First-principles data

Stillinger-Weber (force field) predicts that CdTe (cadmium(II) telluride) ((110) biaxial strain, ε = +1%) (remark: without LO-TO splitting) has a highest phonon wavenumber at q = 0 (without LO–TO splitting) of 168 cm-1. When unstrained CdTe (F-43m) is measured, the highest zone-centre phonon is 141 cm⁻¹ (Raman scattering).
optB88-vdW predicts that Li5TaO5 in C2/m (-1.6% axial strain in the [100] direction) has a volume of 9.9 Å^3/atom.